Computed values

Q: What does HSE06 hybrid DFT give for In$_5$P$_2$As$_3$ (I$\bar{4}$m2, no. 119)?
A: The calculated band gap is 0.74 eV.
As measured, In5P2As3 (alloy, F-43m) has a band gap of 0.79 eV (film, 77 K, photoluminescence).

Q: What does r2SCAN meta-GGA give for Zn$_2$Li$_2$AsP (Cm, no. 8) (-1.2% axial strain in the [100] direction)?
A: The calculated smallest direct gap is 1.305 eV.

Q: What does DD-r2SCANH+SOC give for Sc$_2$KF$_7$ (Cmmm, no. 65)?
A: The calculated smallest direct gap is 12.04 eV.

Q: What does MACE-MPA-0 (machine-learned potential) give for Ti2MnIr2CuGa2 (P-4m2)?
A: The shear modulus (Hill average) is 61.17 GPa, the Young's modulus (Hill average) is 163.8 GPa, the elastic constant C11 is 281.6 GPa, the elastic constant C12 is 70.31 GPa, the elastic constant C13 is 154.4 GPa and the elastic constant C33 is 208.3 GPa.